Calculated properties

B20 GeRu / rVV10 / theoretical E$_{g}$ (direct): 0.21 eV; vs observed: band gap 0.15 eV (B20 cubic, ceramic, electrical resistivity)
eulytite (bismuth orthosilicate) / HSEsol / formation enthalpy: -2.11 eV per atom
Tl$_{2}$Cd$_{2}$(SO$_{4}$)$_{3}$ (dithallium dicadmium sulfate) (P2$_{1}$3, No. 198) / optB88-vdW / K$_{0}$: 33 GPa
Ba$_{2}$InSbSe$_{5}$ (Cmc2$_{1}$, No. 36) / vdW-DF-cx / length of lattice vector a: 4.297 Å / b-axis length: 18.885 Å / lattice constant c: 13.019 Å; vs observed: a = 4.305, b = 18.968, c = 13.034 Å (153 K, X-ray diffraction, on the paper's own axes)
calcite-type cadmium(II) carbonate / r2SCAN / volume per atom: 11.5 A^3/atom; vs observed: volume 11.39 Å³/atom (diffraction)
cubic BaSnO3 (Pm-3m) / SCAN / length of lattice vector a: 4.128 Å; vs observed: a = 4.117 Å (cubic)
AgI (silver monoiodide) (F$\bar{4}$3m, No. 216) / LDA / formation enthalpy: -0.15 eV per atom; vs observed: formation enthalpy -14.91 kcal/mol (zinc blende (γ))
CGeV$_{2}$ MAX phase / vdW-DF-cx / formation enthalpy: -0.58 eV per atom
perovskite terbium scandate / r2SCAN0 / length of lattice vector a: 5.700 Å / b-axis length: 7.885 Å / lattice constant c: 5.416 Å; vs observed: a = 5.454, b = 5.723, c = 7.915 Å (orthorhombic perovskite, single crystal, Pbnm setting, on the paper's own axes)
Cs$_{2}$MgSe$_{8}$Sn$_{3}$ (P2$_{1}$2$_{1}$2$_{1}$, No. 19) / PBE / volume per atom: 37.5 A^3/atom; vs observed: volume 33.29 Å³/atom (293 K, diffraction)
CsCl-type ruthenium monoaluminide / vdW-DF2 / net magnetization: 0.00 μB per atom
BaFe2Se3 (Pnma) / r2SCAN / volume per atom: 25.4 A^3/atom; vs observed: volume 25.21 Å³/atom (300 K, diffraction)
CeB$_{4}$ (cerium tetraboride) (P4/mbm, No. 127) / r2SCAN / net magnetization: 0.00 μB per atom
Ti$_{3}$AlC$_{2}$ (titanium aluminium carbide 312) (P6$_{3}$/mmc, No. 194) / BLYP / formation enthalpy: -0.77 eV per atom
ThSi2-type BaGe2 (I41/amd) / HSEsol / length of lattice vector a: 4.746 Å / lattice constant c: 14.485 Å; vs observed: a = 4.755, c = 14.73 Å (alpha-ThSi2 type, high-pressure phase, X-ray diffraction)
magnesite (MgCO3) (R-3c) / HSE06 / theoretical E$_{g}$ (direct): 7.76 eV
Ni$_{2}$SiO$_{4}$ (dinickel orthosilicate) (Fd$\bar{3}$m, No. 227) / vdW-DF-cx / spin moment at the Ni site: 1.54 Bohr magnetons; vs observed: Ni2SiO4 (Pnma): ordered moment 2.03 μB (for Ni, 2 K, neutron powder diffraction)
CsBiGeS4 (P21/c) / HSE06 / theoretical bandgap energy: 2.97 eV; vs observed: CsBiGeS4 (monoclinic): band gap 2.28 eV
CrC$_{6}$O$_{6}$ (hexacarbonylchromium(0)) (Pnma, No. 62) / SCAN / length of lattice vector a: 11.512 Å / b-axis length: 10.942 Å / lattice constant c: 6.215 Å; vs observed: a = 11.769, b = 11.092, c = 6.332 Å (diffraction, on the paper's own axes)
AuHf (P4/nmm, No. 129) / vdW-DF-cx / length of lattice vector a: 3.465 Å / lattice constant c: 6.283 Å; vs observed: a = 3.46 Å (TiCu type (B11))
Ba6SbB3S12 (P21/c), on the r2SCAN+rVV10 structure / r2SCANh / theoretical E$_{g}$ (direct): 3.42 eV
layered caesium antimony iodide / revPBE+D3 / length of lattice vector a: 8.435 Å / lattice constant c: 10.414 Å; vs observed: a = 8.46, c = 10.398 Å (X-ray diffraction)
α-germanium(II) sulfide, r2SCAN+rVV10 optimized structure / DD-r2SCANH with spin-orbit coupling / theoretical E$_{g}$ (direct): 1.74 eV; vs observed: smallest direct gap 1.7 eV (single crystal, 20 K, photoreflectance)
B2 thallium monochloride, r2SCAN+rVV10 optimized structure / r2SCAN+rVV10 with independent particles and HSE06's gap, at 589 nm / refractive index: 2.41 / birefringence Δn: 0.000; vs observed: refractive index 2.247 (cubic, at 589 nm)
BrCsI$_{2}$Pb (Pnma, No. 62) / B3LYP / formation enthalpy: -1.30 eV per atom
rutile titanium(IV) oxide / revTPSS / formation enthalpy: -3.06 eV per atom; vs observed: formation enthalpy -912 kJ/mol (rutile, 298 K)
O$_{18}$Se$_{5}$Sr$_{2}$V$_{3}$ (Pnma, No. 62) / revPBE (remark: it relaxed far from the starting structure) / length of lattice vector a: 17.815 Å / b-axis length: 10.986 Å / lattice constant c: 9.369 Å; vs observed: a = 16.921, b = 10.644, c = 9.059 Å (293 K, diffraction, on the paper's own axes)
smithsonite (zinc(II) carbonate) / PBEsol / orientation-averaged shear modulus G: 54.7 GPa / Young's modulus (isotropic average): 144 GPa / effective isotropic Poisson ratio: 0.317 / elastic stiffness c11: 257 GPa / elastic stiffness c12: 117 GPa / elastic stiffness c13: 81.6 GPa
Cd4As2Br3 (Pa-3) / r2SCAN-L / length of lattice vector a: 12.812 Å; vs observed: a = 12.625 Å (150 K, diffraction)
β-magnesium molybdate / PBE0 / length of lattice vector a: 10.299 Å / b-axis length: 9.309 Å / lattice constant c: 7.028 Å / angle β between lattice vectors a and c: 106.67 °
BaV2O6·H2O (P212121) / HSE06+D3 / length of lattice vector a: 7.320 Å / b-axis length: 8.919 Å / lattice constant c: 9.698 Å
AsCeRh (Pnma, No. 62) / RPBE, Reuss's bound, as under hydrostatic pressure / K$_{0}$: 86 GPa; vs observed: bulk modulus 70 GPa (250 K, synchrotron powder XRD in a diamond anvil cell to 2.5 GPa)